First-principles data

* barium indium niobate (P4/mmm, no. 123), P = 6 GPa: PBE volume 14.3 Å³ per atom
* α-pentatantalum trisilicide, relaxed from I4/mcm: PBEsol volume 15.6 Å³ per atom [experimental value: volume 15.76 Å³/atom (diffraction)]